First-principles data

crystal & space group & functional & mean atomic volume [Å^3/atom] & measured \\
\hline
Mg2GeO4 (magnesium orthogermanate) & Imma & r²SCAN & 10.2 & Mg2GeO4 (Fd-3m): volume = 10.01 Å³/atom (diffraction) \\
ordered Mg0.5Zn0.5SiP2 & I-4 & r²SCAN & 19.9 & - \\
AsC2Th2 & C2/m & r²SCAN & 20.2 & - \\
AuCu3-type Pd3Yb & - & r²SCAN & 16.9 & volume = 16.41 Å³/atom (diffraction) \\